According to MGGAC, HgSiSe (P2₁/m, monoclinic) (remark: doubtful) has an index of refraction at 589 nm of 3.297 and an extinction coefficient at 589 nm of 4.081. At the evGW0@r²SCAN level, C₆H₁₀O₆ (C2, monoclinic) (pressurized to 6 GPa) shows a calculated bandgap energy of 7.84 eV. According to HSE06, Sc2InGaO6 (R3) (-0.75% uniaxial strain along [11-20]) has a calculated bandgap energy of 4.90 eV. According to PBEsol, W₃GaC₂ (P6₃/mmc, hexagonal) has a formation energy from the elements of 0.10 eV per atom. According to r2SCAN, FeCdIn₅ (Ama2, orthorhombic) has an average volume per atom of 23.0 Å³/atom. According to PBEsol, K2ThF6 (P-62m) has a Voigt–Reuss–Hill shear modulus of 20.13 GPa, a modulus of elasticity (Hill average) of 52.81 GPa, a stiffness matrix element C11 of 69.02 GPa, a stiffness matrix element C12 of 35.08 GPa and a stiffness matrix element C13 of 22.55 GPa. At the rev-vdW-DF2 level, lead oxalate (C2/c, monoclinic) (under biaxial strain of -0.8% in the (010) plane) shows a hole effective mass (harmonic mean over directions) of 1.661 m0, an energy relative to the unstrained structure of 0.455 meV/atom and an average in-plane normal stress (+ tensile, − compressive) of -0.497 GPa. According to rev-vdW-DF2, GaGeS₃ (P3̄1m, trigonal) has a formation energy from the elements of -0.50 eV per atom. According to HSE06, CdGa₇ (Fm3̄m, cubic) has a density of electronic states g(E) within roughly 0.2 eV on either side of the Fermi level of 0.375 states/eV per atom. At the LDA level, 3R-TaS2 (R3m) (+0.5% biaxial strain in the (0001) plane) shows an average volume per atom of 18.1 Å³/atom. As measured, unstrained TaS2 (Fmm2) has a volume of 35.06 Å³/atom (diffraction). According to mBJ, Mg2GaAl3O8 (R3m) (remark: doubtful) has a hole effective mass (harmonic mean over directions) of 2.658 m0. According to LDA, Mo₂ReS₄Se₂ (Cm, monoclinic) has a density of electronic states g(E) within roughly 0.2 eV on either side of the Fermi level of 0.576 states/eV per atom.